Computed values

GGA-PBEsol gives Ag3Cd (P63/mmc) (-1% uniaxial strain along [11-20]) a density of states within about 0.2 eV of the Fermi level of 0.230 states/eV per atom, an energy relative to the unstrained cell of 0.593 meV/atom and a uniaxial stress, positive in tension of -0.922 GPa. When Nb0.5Hf0.5B2 (alloy, P6/mmm) is measured, the Young's modulus is 586 GPa (97.4% dense, micro-indentation at 3 N). r2SCAN meta-GGA predicts that HfNbB4 (P6/mmm, No. 191) has a density of states within about 0.2 eV of the Fermi level of 0.223 states/eV per atom, a shear modulus (Hill average) of 235.9 GPa, a Young's modulus (Hill average) of 550.6 GPa, an elastic constant C11 of 610.8 GPa, an elastic constant C12 of 101.2 GPa and an elastic constant C13 of 150.0 GPa. WC predicts that HfNbC2 (R-3m, No. 166) has a density of states within about 0.2 eV of the Fermi level of 0.320 states/eV per atom and a mean Fermi velocity of 6.330 10⁵ m/s. GGA-PBE predicts that In2AsSb (C222, No. 21) (uniaxially strained by -1% along [100]) has a density of states within about 0.2 eV of the Fermi level of 0.418 states/eV per atom, an energy relative to the unstrained cell of 0.591 meV/atom and a uniaxial stress, positive in tension of -0.574 GPa. DFT-LDA predicts that NiAgCu2 (P4/mmm) (remark: doubtful) has a density of states within about 0.2 eV of the Fermi level of 0.533 states/eV per atom and a mean Fermi velocity of 4.914 10⁵ m/s. GGA-PBE predicts that GaSbAs2 (R3m) has a density of states within about 0.2 eV of the Fermi level of 0.209 states/eV per atom and a mean Fermi velocity of 7.017 10⁵ m/s. GGA-PBEsol predicts that CaIn2 (P6_3/mmc, No. 194) (biaxially strained by +2.4% in the (0001) plane) has a density of states within about 0.2 eV of the Fermi level of 0.196 states/eV per atom, an energy relative to the unstrained cell of 9.479 meV/atom and a mean in-plane stress, positive in tension of 2.635 GPa. GGA-PBEsol predicts that Ca7La (P-6m2, No. 187) (biaxially strained by -3% in the (0001) plane) has a density of states within about 0.2 eV of the Fermi level of 1.441 states/eV per atom, an energy relative to the unstrained cell of 12.89 meV/atom and a mean in-plane stress, positive in tension of -1.673 GPa. r2SCAN+rVV10 predicts that Ge2Ga2Te5 (P-3m1) (+1.2% biaxial strain in the (0001) plane) (remark: doubtful: the k-mesh, or the interpolation on it, may be too coarse) has a density of states within about 0.2 eV of the Fermi level of 0.306 states/eV per atom. rev-vdW-DF2 gives FeCo3 (P4/mmm, No. 123) (biaxially strained by +2% in the (001) plane) a density of states within about 0.2 eV of the Fermi level of 1.136 states/eV per atom, a mean Fermi velocity of 3.090 10⁵ m/s, a spin polarisation near the Fermi level of -59.64 % and a largest spin moment on one atom of 2.436 μB. GGA-PBEsol gives Li4VH4 (I4/m, No. 87) (remark: not the ground state) a density of states within about 0.2 eV of the Fermi level of 0.057 states/eV per atom, a spin polarisation near the Fermi level of -99.37 % and a largest spin moment on one atom of 2.334 μB. GGA-PBEsol gives ZnAl4 (Ccce, No. 68) (remark: doubtful: the k-mesh, or the interpolation on it, may be too coarse) a density of states within about 0.2 eV of the Fermi level of 0.379 states/eV per atom.